Computed values

Compound, Space group, System, measured, Method, Result
K2Au4AsP, C2, I-4 order, -, PBEsol, unit-cell parameter a 8.035 Å; unit-cell edge length b 15.35 Å; length of lattice vector c 5.685 Å; crystallographic density Dx 6.505 g/cm3; average nearest-neighbor distance ⟨dNN⟩ 2.668 Å
TiAl3-type TaPd₃, -, -, a = 3.89 Å (TiAl3 type (DO22)), r²SCAN, unit-cell parameter a 3.901 Å; length of lattice vector c 8.015 Å; crystallographic density Dx 13.62 g/cm3; average nearest-neighbor distance ⟨dNN⟩ 2.759 Å; minimum first-shell distance around Ta 2.759 Å; largest Ta–ligand distance in the first coordination shell 2.796 Å
C₄N₅S₃, No. 2, external pressure of 2 GPa, "C4N5S3 (P-1): a = 4.446, b = 8.407, c = 9.671 Å (single crystal, 293 K, single-crystal X-ray diffraction, on the paper's own axes)", r²SCAN+D3(BJ), unit-cell parameter a 4.016 Å; unit-cell edge length b 8.182 Å; length of lattice vector c 9.624 Å; crystallographic density Dx 2.399 g/cm3; average nearest-neighbor distance ⟨dNN⟩ 1.426 Å; minimum first-shell distance around S 1.616 Å
Ba2PtNi3, R-3m, +1% uniaxial strain along [0001], -, r²SCAN, unit-cell parameter a 5.430 Å; length of lattice vector c 13.24 Å; crystallographic density Dx 9.517 g/cm3; average nearest-neighbor distance ⟨dNN⟩ 2.862 Å; minimum first-shell distance around Ba 3.173 Å; largest Ba–ligand distance in the first coordination shell 3.324 Å
In2TeSe, Fmmm, -2.25% biaxial strain in the (010) plane, -, r²SCAN, unit-cell parameter a 6.890 Å; unit-cell edge length b 11.61 Å; length of lattice vector c 12.10 Å; crystallographic density Dx 5.985 g/cm3; average nearest-neighbor distance ⟨dNN⟩ 2.873 Å; minimum first-shell distance around Se 2.618 Å
HfOI₂, No. 160, external pressure of 0.5 GPa, -, HSE06+D3, unit-cell parameter a 3.676 Å; length of lattice vector c 24.10 Å; crystallographic density Dx 7.920 g/cm3; average nearest-neighbor distance ⟨dNN⟩ 2.599 Å
Mn₅Fe, No. 8, -, -, r²SCAN, unit-cell parameter a 8.972 Å; unit-cell edge length b 2.449 Å; length of lattice vector c 5.812 Å; crystallographic density Dx 8.878 g/cm3; average nearest-neighbor distance ⟨dNN⟩ 2.401 Å; lattice angle β of the conventional cell 104.5 deg
VNi, P4/mmm, -, -, r²SCAN, unit-cell parameter a 2.502 Å; length of lattice vector c 3.710 Å; crystallographic density Dx 7.841 g/cm3; average nearest-neighbor distance ⟨dNN⟩ 2.502 Å; minimum first-shell distance around Ni 2.502 Å; largest Ni–ligand distance in the first coordination shell 2.563 Å
CdAl₂SnO₆, No. 164, -1% biaxial strain parallel to (0001), -, r²SCAN+D3(BJ), unit-cell parameter a 3.124 Å; length of lattice vector c 13.67 Å; crystallographic density Dx 5.476 g/cm3; average nearest-neighbor distance ⟨dNN⟩ 1.899 Å; minimum first-shell distance around Al 1.693 Å; largest Al–ligand distance in the first coordination shell 1.873 Å
Sr₂ZnNSb, No. 11, -, -, PBEsol, unit-cell parameter a 7.051 Å; unit-cell edge length b 4.164 Å; length of lattice vector c 8.740 Å; crystallographic density Dx 5.132 g/cm3; average nearest-neighbor distance ⟨dNN⟩ 2.307 Å; lattice angle β of the conventional cell 108.4 deg
CoAgAl, No. 156, -, -, PBEsol, unit-cell parameter a 2.755 Å; length of lattice vector c 12.94 Å; crystallographic density Dx 7.567 g/cm3; average nearest-neighbor distance ⟨dNN⟩ 2.582 Å
Si₈Ge₃C₃Sn₂, No. 6, external pressure of 4.5 GPa, -, r²SCAN, unit-cell parameter a 6.368 Å; unit-cell edge length b 3.603 Å; length of lattice vector c 12.16 Å; crystallographic density Dx 4.321 g/cm3; average nearest-neighbor distance ⟨dNN⟩ 2.117 Å; minimum first-shell distance around Sn 2.177 Å
Mn, P63/mmc, "at 10 GPa, started as P63/mmc", Mn (I-43m) at ambient pressure: density = 7.43 g/cm³, PBEsol, unit-cell parameter a 2.429 Å; length of lattice vector c 11.77 Å; crystallographic density Dx 9.101 g/cm3; average nearest-neighbor distance ⟨dNN⟩ 2.409 Å; smallest separation between any manganese atom and another atom 2.408 Å
silver tetrachloroaurate (AgAuCl₄), No. 12, under uniaxial strain of +3% in the [001] direction, -, HSE06+D3, unit-cell parameter a 7.436 Å; unit-cell edge length b 6.853 Å; length of lattice vector c 7.747 Å; crystallographic density Dx 4.380 g/cm3; average nearest-neighbor distance ⟨dNN⟩ 2.342 Å; minimum first-shell distance around Ag 2.627 Å
La₂PtAs₂, No. 194, -, -, r²SCAN, unit-cell parameter a 4.375 Å; length of lattice vector c 15.33 Å; crystallographic density Dx 8.137 g/cm3; average nearest-neighbor distance ⟨dNN⟩ 2.874 Å; minimum first-shell distance around La 3.105 Å; largest La–ligand distance in the first coordination shell 3.238 Å
CdHg₄Se₃STe, No. 20, -1% biaxial strain parallel to (010), -, r²SCAN, unit-cell parameter a 6.159 Å; unit-cell edge length b 31.24 Å; length of lattice vector c 6.159 Å; crystallographic density Dx 7.348 g/cm3; average nearest-neighbor distance ⟨dNN⟩ 2.633 Å; minimum first-shell distance around Te 2.809 Å
In₃AsS₃, No. 8, -0.75% biaxial strain parallel to (010), -, HSE06, unit-cell parameter a 13.71 Å; unit-cell edge length b 4.092 Å; length of lattice vector c 7.104 Å; crystallographic density Dx 4.364 g/cm3; average nearest-neighbor distance ⟨dNN⟩ 2.465 Å; minimum first-shell distance around As 2.590 Å
LaTi₂B₂, No. 139, -, -, r²SCAN, unit-cell parameter a 3.935 Å; length of lattice vector c 11.12 Å; crystallographic density Dx 4.944 g/cm3; average nearest-neighbor distance ⟨dNN⟩ 2.473 Å
NaAg₃HfS₄, No. 215, -, -, HSE06, unit-cell parameter a 6.142 Å; crystallographic density Dx 4.683 g/cm3; average nearest-neighbor distance ⟨dNN⟩ 2.521 Å
AuAg4CuSn4, Pm, at 4 GPa, -, PBEsol, unit-cell parameter a 5.814 Å; unit-cell edge length b 4.562 Å; length of lattice vector c 7.507 Å; crystallographic density Dx 9.797 g/cm3; average nearest-neighbor distance ⟨dNN⟩ 2.727 Å; minimum first-shell distance around Sn 2.642 Å
Sc₃AsS, No. 11, -, -, r²SCAN, unit-cell parameter a 7.307 Å; unit-cell edge length b 3.698 Å; length of lattice vector c 7.598 Å; crystallographic density Dx 3.942 g/cm3; average nearest-neighbor distance ⟨dNN⟩ 2.592 Å; lattice angle β of the conventional cell 96.93 deg
LuVNO, No. 123, -, -, HSE06, unit-cell parameter a 3.254 Å; length of lattice vector c 4.481 Å; crystallographic density Dx 8.959 g/cm3; average nearest-neighbor distance ⟨dNN⟩ 2.240 Å; minimum first-shell distance around O 2.240 Å; largest O–ligand distance in the first coordination shell 2.301 Å
C14H8N2Se3, Pca21, at 2 GPa, "C14H8N2Se3 (Pca21): a = 16.166, b = 12.751, c = 6.638 Å (296 K, diffraction, on the paper's own axes)", HSE06+D3, unit-cell parameter a 15.18 Å; unit-cell edge length b 12.43 Å; length of lattice vector c 6.308 Å; crystallographic density Dx 2.462 g/cm3; average nearest-neighbor distance ⟨dNN⟩ 1.242 Å; minimum first-shell distance around N 1.324 Å
TiMnSe₄, No. 12, -, -, r²SCAN+rVV10, unit-cell parameter a 13.40 Å; unit-cell edge length b 3.543 Å; length of lattice vector c 6.093 Å; crystallographic density Dx 5.371 g/cm3; average nearest-neighbor distance ⟨dNN⟩ 2.504 Å; lattice angle β of the conventional cell 116.5 deg
C₈H₁₂O₄, No. 2, external pressure of 8 GPa, -, r²SCAN+D3(BJ), unit-cell parameter a 5.262 Å; unit-cell edge length b 5.397 Å; length of lattice vector c 5.825 Å; crystallographic density Dx 1.872 g/cm3; average nearest-neighbor distance ⟨dNN⟩ 1.114 Å; minimum first-shell distance around O 0.973 Å
InGaF6, R-3, -, -, r²SCAN, unit-cell parameter a 5.075 Å; length of lattice vector c 13.89 Å; crystallographic density Dx 4.798 g/cm3
HfTi₂Pt₄Sb₄, No. 42, -, -, HSE06, unit-cell parameter a 8.816 Å; unit-cell edge length b 8.814 Å; length of lattice vector c 12.22 Å; crystallographic density Dx 10.79 g/cm3; average nearest-neighbor distance ⟨dNN⟩ 2.650 Å
CdSbS2Cl, C2/m, -, -, HSE06, unit-cell parameter a 13.02 Å; unit-cell edge length b 3.876 Å; length of lattice vector c 9.776 Å; crystallographic density Dx 4.492 g/cm3; average nearest-neighbor distance ⟨dNN⟩ 2.555 Å; lattice angle β of the conventional cell 90.02 deg
Ba₂BiSbO₆, No. 12, -, -, PBEsol, unit-cell parameter a 10.41 Å; unit-cell edge length b 6.014 Å; length of lattice vector c 6.085 Å; crystallographic density Dx 7.487 g/cm3; average nearest-neighbor distance ⟨dNN⟩ 2.174 Å; lattice angle β of the conventional cell 125.3 deg
Zr₄In₂AlGa, No. 65, -, -, r²SCAN, unit-cell parameter a 6.170 Å; unit-cell edge length b 8.604 Å; length of lattice vector c 12.36 Å; crystallographic density Dx 6.998 g/cm3; average nearest-neighbor distance ⟨dNN⟩ 3.055 Å; minimum first-shell distance around Zr 3.044 Å
NbSnPtTe₆, No. 146, -, -, r²SCAN+rVV10, unit-cell parameter a 7.198 Å; length of lattice vector c 17.58 Å; crystallographic density Dx 7.403 g/cm3; average nearest-neighbor distance ⟨dNN⟩ 2.746 Å; minimum first-shell distance around Nb 2.765 Å; largest Nb–ligand distance in the first coordination shell 2.806 Å
K₂TiN₂, No. 164, -1.2% biaxial strain parallel to (0001), -, r²SCAN, unit-cell parameter a 3.137 Å; length of lattice vector c 10.61 Å; crystallographic density Dx 2.829 g/cm3; average nearest-neighbor distance ⟨dNN⟩ 2.296 Å; minimum first-shell distance around K 2.584 Å; largest K–ligand distance in the first coordination shell 2.584 Å